Computed values

| crystal | symmetry | system | theory | remark | result | observed |
|---|---|---|---|---|---|---|
| AgCoO2 | R-3m | - | PBEsol | - | lowest zone-center optical phonon frequency (negative if imaginary) 89.66 cm-1 | - |
| SnSSe | P6₃mc | under biaxial strain of -0.75% in the (0001) plane | PBE+D3(BJ) | without LO-TO splitting | highest optical phonon frequency at Γ 323 cm-1 | - |
| Al₅InGa₂Sb₂As₆ | Pm | - | PBEsol | - | mean bond length between the Sb site and its 4 nearest neighbours 2.650 Å | - |
| MoReS2Se2 | P3m1 | - | PBE+D3(BJ) | - | cell volume per atom 18 Å³/atom | - |
| ScTaP₂ | P3̄m1 | under biaxial strain of +2% in the (0001) plane | PBE | - | average DOS within approximately ±0.2 eV of the Fermi level 0.329 states/eV per atom | - |
| Pb₂AlTaO₆ | P4/mmm | - | LDA | doubtful | effective mass of electrons 0.40 m₀ | - |
| InAlPAs | Pmm2 | under biaxial strain of +2.4% in the (001) plane | PET-MAD-S 1.6+D3(BJ) (machine-learned potential) | - | energy relative to the unstrained structure 7.807 meV per atom; average in-plane normal stress (+ tensile, − compressive) 2.159 GPa | - |
| ordered In₀.₅Al₀.₅Sb | P3m1 | P3m1 configuration, 17% heteroatomic pairs | PBEsol | - | configurational energy relative to the ordered P3m1 structure containing 33% unlike pairs 0.828 meV per atom | - |
| HfSnO₄ | Pmn2₁ | pressure: 20 GPa | LDA | - | effective mass of electrons 0.41 m₀ | - |
| Mo₂VWS₈ | P6̄m2 | - | PBE+D3(BJ) | - | average DOS within approximately ±0.4 eV of the Fermi level 0.162 states/eV per atom; near-EF spin polarization -20.73 %; highest spin moment of any atom 0.608 μB | - |
| CoNiGeSi | P4mm | cell parameters taken from PtNiGeSi | PBEsol | doubtful | near-EF spin polarization -44.89 % | - |
| Pt₂P | Fm3̄m | - | LDA | - | formation enthalpy -0.2 eV/atom | - |
| MnB₂ZrO₆ | R3̄ | cell parameters taken from MgB₂ZrO₆ | PBE | - | highest spin moment of any atom 4.485 μB | - |
| LiCdCoF₆ | P3̄1c | in the ferromagnetic phase | PBEsol | - | highest spin moment of any atom 3.056 μB | - |
| NbMoS3Se | - | sheet, +1.5% uniaxial strain along a shortest lattice vector | PBE | - | transverse in-plane strain ε_trans -0.392 % | - |
| AlB₃N₃P | Pmm2 | pressure: 1.5 GPa | HSE06@PBE | - | theoretical minimum direct band gap 2.180 eV | - |
| InGa2As3 | I-4m2 | - | PBEsol | - | cell volume per atom 24 Å³/atom | - |
| α-cristobalite-like CO2 | P41212 | +1% uniaxial strain along [001] | PBE | - | length of lattice vector a 4.069 Å; c 5.712 Å; density ρ 3.091 g/cm^3; mean nearest-neighbour distance 1.382 Å; shortest C–neighbor distance in the first coordination shell 1.382 Å; longest C bond length in the first coordination shell 1.430 Å | unstrained CO2 (solid, Pa-3): density = 1.56 g/cm³ (solid) |
| ordered Mg₀.₂₅Zn₀.₇₅O | P3m1 | - | PBEsol | - | formation enthalpy -1.8 eV/atom | - |
| Ho₆Hf₃Fe₄P | P6₃/mmc | - | PBE | - | cell volume per atom 21 Å³/atom | - |
| spinel cadmium thiochromite | - | - | PBE | - | density ρ 4.183 g/cm^3; mean nearest-neighbour distance 2.437 Å; length of lattice vector a 10.31 Å; mean bond length between the Cd site and its 4 nearest neighbours 2.516 Å | density = 4.26 g/cm³ (spinel, X-ray), a = 10.21 Å (spinel) |
| Sn2GeSiO8 | Pm | - | SevenNet-0+D3(BJ) (machine-learned potential) | - | bulk modulus 222 GPa | - |
| Co₂OS | P6̄m2 | pressure: 10 GPa | PBEsol | - | average DOS within approximately ±0.2 eV of the Fermi level 0.562 states/eV per atom; mean Fermi speed 1.980 10⁵ m/s | - |
| iron mononitride (FeN) | Fm3̄m | - | WC | not the ground state | cell volume per atom 8 Å³/atom | FeN (F-43m): volume = 9.99 Å³/atom (diffraction) |